Mn6W2O9 in P-31m
functional: r2SCAN+U
K0: 144 GPa

MnFe2 in Fd-3m
functional: r2SCAN
K0: 122 GPa

CaMn(PO4)2 in C2/m
functional: r2SCAN+U
K0: 88 GPa

CuNi₅Pd₂ in P4/mmm
functional: PBEsol
K0: 212 GPa

Be₃Co₃Rh₄ in P4/mmm
functional: PBEsol
K0: 232 GPa

Mn₃NiY₂ in R3̄m
functional: LDA
K0: 158 GPa

CrSi₂ in Fddd
functional: r2SCAN
K0: 216 GPa
measured: CrSi2 (P6222): bulk modulus = 172 GPa (single crystal)

CuTiO3 in P-1
functional: r2SCAN+U
K0: 127 GPa

BaMgTe₄Zr in I4̄
functional: r2SCAN+rVV10
K0: 22 GPa

Fe4GeSi4 in P4mm
functional: r2SCAN
K0: 225 GPa

beta-BFe
functional: r2SCAN
K0: 238 GPa
measured: bulk modulus = 248 GPa (powder, X-ray diffraction in a diamond anvil cell to 24 GPa)

Bi₂O₇Ru₂ pyrochlore
functional: r2SCAN
K0: 189 GPa

CMn₂Ti₃V in Fd3̄m
functional: PBEsol
K0: 208 GPa

Mn2TiGe in Fm-3m
functional: r2SCAN
K0: 95 GPa

CrF₆W in P2₁/m
functional: r2SCAN+U
K0: 35 GPa

B₂Be₃Si in Ia3̄
functional: r2SCAN
K0: 165 GPa